First-principles data

Co<sub>4</sub>InGe<sub>3</sub> (space group R3) | r²SCAN | magnetization M: 0.4 μB/atom
AuCrTe<sub>2</sub> (space group P-3m1) | LDA | magnetization M: 0.0 μB/atom
ScHfFe<sub>4</sub> (space group F-43m), +3% biaxial strain parallel to (110), zero out-of-plane strain | PBEsol | magnetization M: 1.0 μB/atom
calcite-type nickelous carbonate | PBE+U (remark: not the ground state) | magnetization M: 0.4 μB/atom
MnS (manganous sulfide) (space group P6<sub>3</sub>/mmc), at 9 GPa | LDA | magnetization M: 0.0 μB/atom
RuV3O8 (space group Cmmm) | PBE (remark: doubtful) | magnetization M: 0.1 μB/atom
Re<sub>2</sub>CoSi (space group F-43m) | RPBE | magnetization M: 0.5 μB/atom
FeBF<sub>5</sub> (space group P4/n) | r²SCAN | magnetization M: 0.0 μB/atom
CoNiO<sub>4</sub>, free-standing 2D crystal, uniaxial strain of +2% parallel to the shortest primitive vector | WC | magnetization M: 0.2 μB/atom
InGaCuO<sub>4</sub> (space group R3m) | HSEsol | magnetization M: 0.1 μB/atom
Li<sub>2</sub>MnFeO<sub>4</sub> (space group P2), (001) plane strained biaxially by -1.5% | PBEsol | magnetization M: 0.0 μB/atom
TaAgCo2 (space group P4/mmm), on the lattice of TaRuCo2 | PBE | magnetization M: 0.0 μB/atom
Li<sub>2</sub>MnCoAs<sub>2</sub> (space group P-4m2), (001) plane strained biaxially by -2.4% | PBE | magnetization M: 0.4 μB/atom
Ca<sub>2</sub>AsVO<sub>6</sub> (space group I4/m) | PBE | magnetization M: 0.2 μB/atom
L10 NiFe (space group P4/mmm), uniaxial strain ∥ [001]: +1.5% | PBEsol | magnetization M: 1.6 μB/atom [measured: unstrained NiFe (alloy, Fm-3m): saturation moment per atom 1.64 μB (magnetic induction)]
LaSVO<sub>6</sub> (space group C2/c) | PBE+U | magnetization M: 0.2 μB/atom